Calculated properties

DFT (r2SCAN) predicts that Cu4P3Se4 (P-1) has a highest phonon frequency of 503 cm-1, a mean phonon frequency of 187 cm-1, a Debye temperature of the mean phonon frequency of 359 K, a widest phonon gap of 62 cm-1, a zero point energy of 34.8 meV/atom and an isochoric specific heat at 298 K of 0.378 J/(g K). DFT (r2SCAN) predicts that auricupride (Cu3Au) has a highest phonon frequency of 229 cm-1, a mean phonon frequency of 142 cm-1, a Debye temperature of the mean phonon frequency of 273 K, a widest phonon gap of 0 cm-1, a zero point energy of 26.5 meV/atom and an isochoric specific heat at 298 K of 0.246 J/(g K). As measured, it has a Debye temperature of 285 K (calorimetric, ordered). DFT (r2SCAN) gives Sr4MgFe2O6S2 (P-4m2) a highest phonon frequency of 668 cm-1, a highest longitudinal phonon frequency at gamma of 667 cm-1, a mean phonon frequency of 266 cm-1, a Debye temperature of the mean phonon frequency of 510 K, a widest phonon gap of 7 cm-1 and a zero point energy of 49.4 meV/atom. r²SCAN+U gives AgCoIrF6 (#163) a highest phonon frequency of 526 cm-1, a mean phonon frequency of 261 cm-1, a Debye temperature of the mean phonon frequency of 500 K, a widest phonon gap of 48 cm-1, a zero point energy of 48.5 meV/atom and an isochoric specific heat at 298 K of 0.404 J/(g K). DFT (r2SCAN) predicts that Mo3B2 (#127) has a highest phonon frequency of 625 cm-1, a mean phonon frequency of 330 cm-1, a Debye temperature of the mean phonon frequency of 633 K, a widest phonon gap of 187 cm-1, a zero point energy of 61.4 meV/atom and an isochoric specific heat at 298 K of 0.320 J/(g K). r²SCAN+U predicts that FeSc2VO6 (#1) has a highest phonon frequency of 742 cm-1, a highest longitudinal phonon frequency at gamma of 742 cm-1, a mean phonon frequency of 363 cm-1, a Debye temperature of the mean phonon frequency of 696 K, a widest phonon gap of 0 cm-1 and a zero point energy of 67.4 meV/atom. DFT (r2SCAN) predicts that ZnMnCr4S8 (#216) has a highest phonon frequency of 392 cm-1, a mean phonon frequency of 248 cm-1, a Debye temperature of the mean phonon frequency of 475 K, a widest phonon gap of 0 cm-1, a zero point energy of 46.1 meV/atom and an isochoric specific heat at 298 K of 0.525 J/(g K). DFT (r2SCAN) predicts that K3MnH5 (#140) has a highest phonon frequency of 1457 cm-1, a highest longitudinal phonon frequency at gamma of 1452 cm-1, a mean phonon frequency of 451 cm-1, a Debye temperature of the mean phonon frequency of 865 K, a widest phonon gap of 641 cm-1 and a zero point energy of 83.9 meV/atom. r²SCAN+U predicts that ZnCo2F6 (P-31m) has a highest phonon frequency of 509 cm-1, a highest longitudinal phonon frequency at gamma of 502 cm-1, a mean phonon frequency of 267 cm-1, a Debye temperature of the mean phonon frequency of 513 K, a widest phonon gap of 0 cm-1 and a zero point energy of 49.7 meV/atom. DFT (r2SCAN) predicts that YAg2InO4 (#164) has a highest phonon frequency of 654 cm-1, a highest longitudinal phonon frequency at gamma of 652 cm-1, a mean phonon frequency of 281 cm-1, a Debye temperature of the mean phonon frequency of 539 K, a widest phonon gap of 10 cm-1 and a zero point energy of 52.2 meV/atom. DFT (r2SCAN) predicts that ScAu2In (#225) has a highest phonon frequency of 204 cm-1, a mean phonon frequency of 103 cm-1, a Debye temperature of the mean phonon frequency of 198 K, a widest phonon gap of 45 cm-1, a zero point energy of 19.2 meV/atom and an isochoric specific heat at 298 K of 0.175 J/(g K). DFT (r2SCAN) gives Pb3O4 (P42/mbc) a highest phonon frequency of 561 cm-1, a mean phonon frequency of 250 cm-1, a Debye temperature of the mean phonon frequency of 479 K, a widest phonon gap of 10 cm-1, a zero point energy of 46.4 meV/atom and an isochoric specific heat at 298 K of 0.218 J/(g K). DFT (r2SCAN) predicts that AuGa (#62) has a highest phonon frequency of 198 cm-1, a mean phonon frequency of 110 cm-1, a Debye temperature of the mean phonon frequency of 211 K, a widest phonon gap of 0 cm-1, a zero point energy of 20.4 meV/atom and an isochoric specific heat at 298 K of 0.182 J/(g K). DFT (r2SCAN) predicts that GdSF (P4/nmm) has a highest phonon frequency of 420 cm-1, a highest longitudinal phonon frequency at gamma of 412 cm-1, a mean phonon frequency of 213 cm-1, a Debye temperature of the mean phonon frequency of 408 K, a widest phonon gap of 10 cm-1 and a zero point energy of 39.6 meV/atom. DFT (r2SCAN) predicts that NaSr3RuO6 (#167) has a highest phonon frequency of 652 cm-1, a mean phonon frequency of 295 cm-1, a Debye temperature of the mean phonon frequency of 565 K, a widest phonon gap of 24 cm-1, a zero point energy of 54.8 meV/atom and an isochoric specific heat at 298 K of 0.470 J/(g K). r²SCAN+rVV10 gives t-selenium a highest phonon frequency of 257 cm-1, a mean phonon frequency of 131 cm-1, a Debye temperature of the mean phonon frequency of 251 K, a widest phonon gap of 41 cm-1, a zero point energy of 24.3 meV/atom and an isochoric specific heat at 298 K of 0.303 J/(g K). As measured, it has a Debye temperature of 151.7 K (0 to 4.5 K, calorimetric). DFT (r2SCAN) predicts that PbBiO2Cl (#63) has a highest phonon frequency of 561 cm-1, a highest longitudinal phonon frequency at gamma of 561 cm-1, a mean phonon frequency of 208 cm-1, a Debye temperature of the mean phonon frequency of 399 K, a widest phonon gap of 7 cm-1 and a zero point energy of 38.7 meV/atom. DFT (r2SCAN) gives Sr2LaRuO6 (#14) a highest phonon frequency of 714 cm-1, a mean phonon frequency of 286 cm-1, a Debye temperature of the mean phonon frequency of 549 K, a widest phonon gap of 117 cm-1, a zero point energy of 53.2 meV/atom and an isochoric specific heat at 298 K of 0.405 J/(g K). DFT (r2SCAN) predicts that BaSrCu2S2F2 (#99) has a highest phonon frequency of 387 cm-1, a highest longitudinal phonon frequency at gamma of 387 cm-1, a mean phonon frequency of 169 cm-1, a Debye temperature of the mean phonon frequency of 324 K, a widest phonon gap of 0 cm-1 and a zero point energy of 31.4 meV/atom. r²SCAN+rVV10 gives MnSn2S3 (#62) a highest phonon frequency of 326 cm-1 and a highest longitudinal phonon frequency at gamma of 319 cm-1. DFT (r2SCAN) gives La2AgS4 (#14) a highest phonon frequency of 485 cm-1, a mean phonon frequency of 168 cm-1, a Debye temperature of the mean phonon frequency of 322 K, a widest phonon gap of 185 cm-1, a zero point energy of 31.2 meV/atom and an isochoric specific heat at 298 K of 0.317 J/(g K). DFT (r2SCAN) gives SrGaTaO5 (#15) a highest phonon frequency of 913 cm-1, a mean phonon frequency of 350 cm-1, a Debye temperature of the mean phonon frequency of 672 K, a widest phonon gap of 83 cm-1, a zero point energy of 65.1 meV/atom and an isochoric specific heat at 298 K of 0.367 J/(g K). DFT (r2SCAN) gives Mg2Se3O8 (#15) a highest phonon frequency of 878 cm-1, a highest longitudinal phonon frequency at gamma of 878 cm-1, a mean phonon frequency of 379 cm-1, a Debye temperature of the mean phonon frequency of 726 K, a widest phonon gap of 34 cm-1 and a zero point energy of 70.4 meV/atom. DFT (r2SCAN) predicts that VAu4 (#87) has a highest phonon frequency of 198 cm-1, a mean phonon frequency of 108 cm-1, a Debye temperature of the mean phonon frequency of 208 K, a widest phonon gap of 26 cm-1, a zero point energy of 20.1 meV/atom and an isochoric specific heat at 298 K of 0.145 J/(g K). DFT (r2SCAN) predicts that T′-praseodymium cuprate (#139) has a highest phonon frequency of 588 cm-1, a highest longitudinal phonon frequency at gamma of 553 cm-1, a mean phonon frequency of 285 cm-1, a Debye temperature of the mean phonon frequency of 547 K, a widest phonon gap of 0 cm-1 and a zero point energy of 53.0 meV/atom. Measurements on it find a Debye temperature of 361 K (single crystal, calorimetric, small-mass calorimetry). r²SCAN+rVV10 gives Ba(NH3)2(BH4)2 (#30) (remark: has imaginary modes) a highest phonon frequency of 3545 cm-1 and a highest longitudinal phonon frequency at gamma of 3545 cm-1. r²SCAN+rVV10 predicts that FrBaSbS4 (#11) has a highest phonon frequency of 413 cm-1, a highest longitudinal phonon frequency at gamma of 413 cm-1, a mean phonon frequency of 158 cm-1, a Debye temperature of the mean phonon frequency of 302 K, a widest phonon gap of 142 cm-1 and a zero point energy of 29.3 meV/atom. DFT (r2SCAN) gives BaYInO4 (P21/c) a highest phonon frequency of 661 cm-1, a mean phonon frequency of 275 cm-1, a Debye temperature of the mean phonon frequency of 527 K, a widest phonon gap of 12 cm-1, a zero point energy of 51.1 meV/atom and an isochoric specific heat at 298 K of 0.363 J/(g K). DFT (r2SCAN) predicts that europium(II) hydride (#62) has a highest phonon frequency of 1125 cm-1, a highest longitudinal phonon frequency at gamma of 1125 cm-1, a mean phonon frequency of 583 cm-1, a Debye temperature of the mean phonon frequency of 1118 K, a widest phonon gap of 470 cm-1 and a zero point energy of 108.4 meV/atom. DFT (r2SCAN) predicts that pyrite-type GeN2 (#205) has a highest phonon frequency of 983 cm-1, a mean phonon frequency of 539 cm-1, a Debye temperature of the mean phonon frequency of 1033 K, a widest phonon gap of 198 cm-1, a zero point energy of 100.2 meV/atom and an isochoric specific heat at 298 K of 0.441 J/(g K). r²SCAN+rVV10 predicts that CuAuIn2Se4 (#121) (remark: has imaginary modes; may be too low, without LO-TO splitting) has a highest phonon frequency of 227 cm-1. DFT (r2SCAN) predicts that tantalum diboride (#141) has a highest phonon frequency of 785 cm-1, a mean phonon frequency of 454 cm-1, a Debye temperature of the mean phonon frequency of 871 K, a widest phonon gap of 250 cm-1, a zero point energy of 84.5 meV/atom and an isochoric specific heat at 298 K of 0.244 J/(g K). In experiments on TaB2 (P6/mmm), the Debye temperature is 452 K (calorimetric, low-temperature heat capacity).